Computed values

SrCaSe$_{4}$ in #12 was studied in MACE-MPA-0 (machine-learned potential), where its G$_{Hill}$ equals 9.52 GPa, its VRH Young's modulus equals 25.92 GPa, its VRH Poisson's ratio equals 0.362, its longitudinal wave speed c$_{L}$ in a polycrystal equals 3.248 km s⁻¹, its polycrystalline shear wave velocity equals 1.510 km s⁻¹ and its θ$_{D}$^el equals 164.0 K.

Within MACE-MPA-0 (machine-learned potential), Y5NiSe4 in I4/m is found to have a G$_{Hill}$ of 37.78 GPa, a VRH Young's modulus of 94.76 GPa, an elastic stiffness coefficient c$_{11}$ of 123.0 GPa, an elastic stiffness coefficient c$_{12}$ of 36.72 GPa, an elastic stiffness coefficient c$_{13}$ of 25.61 GPa and an elastic stiffness coefficient c$_{33}$ of 157.9 GPa.

Within MACE-MPA-0 (machine-learned potential), YZrGe in #129 is found to have a G$_{Hill}$ of 46.04 GPa, a VRH Young's modulus of 115.5 GPa, an elastic stiffness coefficient c$_{11}$ of 126.3 GPa, an elastic stiffness coefficient c$_{12}$ of 74.60 GPa, an elastic stiffness coefficient c$_{13}$ of 41.18 GPa and an elastic stiffness coefficient c$_{33}$ of 140.7 GPa.

Within SevenNet-0 (machine-learned potential), ScHfNi$_{4}$Si$_{2}$ in #38 is found to have a G$_{Hill}$ of 38.67 GPa, a VRH Young's modulus of 106.9 GPa, a VRH Poisson's ratio of 0.382, a longitudinal wave speed c$_{L}$ in a polycrystal of 5.119 km s⁻¹, a polycrystalline shear wave velocity of 2.236 km s⁻¹ and a θ$_{D}$^el of 313.4 K.

Sc4Ag2CuAl in R-3m was studied in HSE03 (remark: doubtful: differences from other cells or methods may come from unequal k-meshes, smearings or other settings), where its G$_{Hill}$ equals 39.93 GPa, its VRH Young's modulus equals 103.4 GPa, its elastic stiffness coefficient c$_{11}$ equals 147.0 GPa, its elastic stiffness coefficient c$_{12}$ equals 61.77 GPa, its elastic stiffness coefficient c$_{13}$ equals 43.75 GPa and its elastic stiffness coefficient c$_{33}$ equals 162.2 GPa.

Within r²SCAN+rVV10, MoSe2 in C2/m is found to have a G$_{Hill}$ of 27.41 GPa, a VRH Young's modulus of 68.70 GPa and a VRH Poisson's ratio of 0.253.

Cd$_{2}$Hg$_{3}$ZnS$_{6}$ in #8 was studied in MACE-MPA-0+D3(BJ) (machine-learned potential), where its G$_{Hill}$ equals 13.64 GPa, its VRH Young's modulus equals 37.93 GPa, its VRH Poisson's ratio equals 0.390, its longitudinal wave speed c$_{L}$ in a polycrystal equals 3.524 km s⁻¹, its polycrystalline shear wave velocity equals 1.494 km s⁻¹ and its θ$_{D}$^el equals 173.0 K.

Within PET-OMat-S (machine-learned potential), Mn3Co4Ni5 in Pmm2 is found to have a G$_{Hill}$ of 79.05 GPa, a VRH Young's modulus of 200.2 GPa, a VRH Poisson's ratio of 0.267, a longitudinal wave speed c$_{L}$ in a polycrystal of 5.377 km s⁻¹, a polycrystalline shear wave velocity of 3.034 km s⁻¹ and a θ$_{D}$^el of 449.3 K.

Within SevenNet-0 (machine-learned potential), LaZnGe$_{2}$ in #11 is found to have a G$_{Hill}$ of 13.78 GPa, a VRH Young's modulus of 38.82 GPa, a VRH Poisson's ratio of 0.408, a longitudinal wave speed c$_{L}$ in a polycrystal of 3.644 km s⁻¹, a polycrystalline shear wave velocity of 1.436 km s⁻¹ and a θ$_{D}$^el of 173.7 K.

Within r2SCAN, MnFeHfSi$_{2}$ in #119 (remark: doubtful) is found to have a G$_{Hill}$ of 76.27 GPa, a VRH Young's modulus of 195.7 GPa, an elastic stiffness coefficient c$_{11}$ of 196.8 GPa, an elastic stiffness coefficient c$_{12}$ of 148.1 GPa, an elastic stiffness coefficient c$_{13}$ of 95.79 GPa and an elastic stiffness coefficient c$_{33}$ of 279.4 GPa.

Ti$_{5}$Ga in #65 was studied in MACE-MPA-0 (machine-learned potential), where its G$_{Hill}$ equals 31.37 GPa, its VRH Young's modulus equals 86.15 GPa, its VRH Poisson's ratio equals 0.373, its longitudinal wave speed c$_{L}$ in a polycrystal equals 5.501 km s⁻¹, its polycrystalline shear wave velocity equals 2.474 km s⁻¹ and its θ$_{D}$^el equals 325.1 K.

Y$_{5}$LiIn$_{4}$ in #123 was studied in PET-OMat-S (machine-learned potential), where its G$_{Hill}$ equals 20.97 GPa, its VRH Young's modulus equals 55.23 GPa, its elastic stiffness coefficient c$_{11}$ equals 63.17 GPa, its elastic stiffness coefficient c$_{12}$ equals 36.50 GPa, its elastic stiffness coefficient c$_{13}$ equals 48.74 GPa and its elastic stiffness coefficient c$_{33}$ equals 61.86 GPa.

TiAl$_{7}$ in #225 was studied in PET-OMat-S (machine-learned potential), where its G$_{Hill}$ equals 40.86 GPa, its VRH Young's modulus equals 106.8 GPa, its elastic stiffness coefficient c$_{11}$ equals 140.1 GPa, its elastic stiffness coefficient c$_{12}$ equals 67.93 GPa, its elastic stiffness coefficient c$_{44}$ equals 44.40 GPa and its VRH Poisson's ratio equals 0.306.

Within SOGGA, Pb$_{5}$Se$_{4}$Te in #87 is found to have a G$_{Hill}$ of 28.88 GPa, a VRH Young's modulus of 73.26 GPa, an elastic stiffness coefficient c$_{11}$ of 123.7 GPa, an elastic stiffness coefficient c$_{12}$ of 26.93 GPa, an elastic stiffness coefficient c$_{13}$ of 9.69 GPa and an elastic stiffness coefficient c$_{33}$ of 134.4 GPa.

Within MACE-MPA-0 (machine-learned potential), Fe$_{2}$Pd$_{8}$Ni in #12 is found to have a G$_{Hill}$ of 59.87 GPa, a VRH Young's modulus of 160.0 GPa, a VRH Poisson's ratio of 0.336, a longitudinal wave speed c$_{L}$ in a polycrystal of 4.788 km s⁻¹, a polycrystalline shear wave velocity of 2.380 km s⁻¹ and a θ$_{D}$^el of 325.4 K.

Cd2HgSe3 in P3m1 was studied in r2SCAN, where its G$_{Hill}$ equals 14.70 GPa, its VRH Young's modulus equals 40.27 GPa, its elastic stiffness coefficient c$_{11}$ equals 76.48 GPa, its elastic stiffness coefficient c$_{12}$ equals 41.74 GPa and its elastic stiffness coefficient c$_{13}$ equals 36.59 GPa.

Within PET-OMat-S (machine-learned potential), Pd$_{5}$Mn in #65 is found to have a G$_{Hill}$ of 50.64 GPa, a VRH Young's modulus of 136.3 GPa, a VRH Poisson's ratio of 0.346, a longitudinal wave speed c$_{L}$ in a polycrystal of 4.475 km s⁻¹, a polycrystalline shear wave velocity of 2.173 km s⁻¹ and a θ$_{D}$^el of 293.8 K.

Within PBEsol, Be$_{2}$Ge$_{2}$P$_{3}$Bi in #5 is found to have a G$_{Hill}$ of 52.48 GPa, a VRH Young's modulus of 128.1 GPa, a VRH Poisson's ratio of 0.220, a longitudinal wave speed c$_{L}$ in a polycrystal of 5.422 km s⁻¹, a polycrystalline shear wave velocity of 3.247 km s⁻¹ and a θ$_{D}$^el of 398.1 K.

Within PBEsol, LaIn$_{2}$ in #65 (in the CeIn$_{2}$ lattice) is found to have a G$_{Hill}$ of 38.20 GPa, a VRH Young's modulus of 97.87 GPa, a VRH Poisson's ratio of 0.281, a longitudinal wave speed c$_{L}$ in a polycrystal of 3.950 km s⁻¹, a polycrystalline shear wave velocity of 2.180 km s⁻¹ and a θ$_{D}$^el of 246.1 K.

Within PET-OMat-S (machine-learned potential), MgPb$_{2}$SnS$_{4}$ in #12 is found to have a G$_{Hill}$ of 27.63 GPa, a VRH Young's modulus of 70.53 GPa, a VRH Poisson's ratio of 0.276, a longitudinal wave speed c$_{L}$ in a polycrystal of 3.906 km s⁻¹, a polycrystalline shear wave velocity of 2.172 km s⁻¹ and a θ$_{D}$^el of 248.6 K.

Bi$_{4}$Sc$_{4}$Se$_{8}$TeS$_{3}$ in #6 was studied in PET-MAD-S 1.6+D3(BJ) (machine-learned potential), where its G$_{Hill}$ equals 20.27 GPa, its VRH Young's modulus equals 51.07 GPa and its VRH Poisson's ratio equals 0.260.

Within PET-OMat-S (machine-learned potential), Sc$_{2}$Co$_{3}$Si in #194 is found to have a G$_{Hill}$ of 66.69 GPa, a VRH Young's modulus of 173.9 GPa, an elastic stiffness coefficient c$_{11}$ of 253.9 GPa, an elastic stiffness coefficient c$_{12}$ of 86.50 GPa, an elastic stiffness coefficient c$_{13}$ of 96.96 GPa and an elastic stiffness coefficient c$_{33}$ of 263.2 GPa.

Within MACE-MPA-0 (machine-learned potential), tetragonal SrGaAlSe4 (strontium gallium aluminum selenide) in #125 is found to have a G$_{Hill}$ of 18.82 GPa, a VRH Young's modulus of 46.98 GPa, an elastic stiffness coefficient c$_{11}$ of 43.43 GPa, an elastic stiffness coefficient c$_{12}$ of 21.76 GPa, an elastic stiffness coefficient c$_{13}$ of 16.36 GPa and an elastic stiffness coefficient c$_{33}$ of 95.20 GPa.

Y$_{2}$Pt$_{5}$P$_{2}$ in #123 was studied in PET-OMat-S (machine-learned potential), where its G$_{Hill}$ equals 38.75 GPa, its VRH Young's modulus equals 107.3 GPa, its elastic stiffness coefficient c$_{11}$ equals 211.3 GPa, its elastic stiffness coefficient c$_{12}$ equals 103.8 GPa, its elastic stiffness coefficient c$_{13}$ equals 138.2 GPa and its elastic stiffness coefficient c$_{33}$ equals 227.7 GPa.

Within BEEF-vdW, dry ice (carbon dioxide) is found to have a G$_{Hill}$ of 4.28 GPa, a VRH Young's modulus of 11.21 GPa, a relative energy E$_{rel}$ (reference: Cmce structure) of -6.35 meV atom⁻¹ and a VRH Poisson's ratio of 0.310. When it is measured, the Young's modulus is 13.12 GPa (solid, 80 K) and the Poisson's ratio is 0.26 (80 K).

Within MEAM (force field), CrFeNi$_{6}$ in #123 is found to have a G$_{Hill}$ of 79.82 GPa, a VRH Young's modulus of 209.4 GPa, an elastic stiffness coefficient c$_{11}$ of 254.6 GPa, an elastic stiffness coefficient c$_{12}$ of 148.5 GPa, an elastic stiffness coefficient c$_{13}$ of 153.4 GPa and an elastic stiffness coefficient c$_{33}$ of 245.8 GPa.

Within PET-MAD-S 1.6 (machine-learned potential), Zn3Sn3Se2Te4 in C2/m (remark: doubtful: it relaxed to a cell whose proportions differ from the given one's by over 8%) is found to have a G$_{Hill}$ of 16.41 GPa, a VRH Young's modulus of 41.67 GPa, a VRH Poisson's ratio of 0.270, a longitudinal wave speed c$_{L}$ in a polycrystal of 2.915 km s⁻¹, a polycrystalline shear wave velocity of 1.637 km s⁻¹ and a θ$_{D}$^el of 179.5 K.

Within MACE-MPA-0 (machine-learned potential), Ti$_{6}$Ga$_{2}$Se in #225 is found to have a G$_{Hill}$ of 27.85 GPa, a VRH Young's modulus of 76.88 GPa, an elastic stiffness coefficient c$_{11}$ of 136.9 GPa, an elastic stiffness coefficient c$_{12}$ of 92.31 GPa, an elastic stiffness coefficient c$_{44}$ of 32.32 GPa and a VRH Poisson's ratio of 0.380.

Within MACE-MPA-0 (machine-learned potential), Ru5Ge2Si3 in P2/m is found to have a G$_{Hill}$ of 101.8 GPa, a VRH Young's modulus of 273.7 GPa, a VRH Poisson's ratio of 0.343, a longitudinal wave speed c$_{L}$ in a polycrystal of 6.773 km s⁻¹, a polycrystalline shear wave velocity of 3.307 km s⁻¹ and a θ$_{D}$^el of 469.1 K.

Within PET-MAD-S 1.6+D3(BJ) (machine-learned potential), AgAlP$_{2}$SeS$_{5}$ in #1 is found to have a G$_{Hill}$ of 18.58 GPa, a VRH Young's modulus of 47.18 GPa and a VRH Poisson's ratio of 0.270.

Within MACE-MPA-0 (machine-learned potential), ScPbIO$_{6}$ in #149 (in the GaPbIO$_{6}$ lattice) is found to have a G$_{Hill}$ of 39.29 GPa, a VRH Young's modulus of 105.3 GPa, an elastic stiffness coefficient c$_{11}$ of 181.9 GPa, an elastic stiffness coefficient c$_{12}$ of 111.2 GPa, an elastic stiffness coefficient c$_{13}$ of 68.89 GPa and an elastic stiffness coefficient c$_{33}$ of 148.6 GPa.

CoNiPt2 in Pmm2 was studied in EAM (force field), where its G$_{Hill}$ equals 60.98 GPa, its VRH Young's modulus equals 167.7 GPa, its highest zone-center phonon frequency of the computed cell equals 245.1 1/cm, its ΔE relative to the Pmmm ordered structure (17% unlike pairs) equals 0.157 meV atom⁻¹, its VRH Poisson's ratio equals 0.375 and its longitudinal wave speed c$_{L}$ in a polycrystal equals 4.295 km s⁻¹.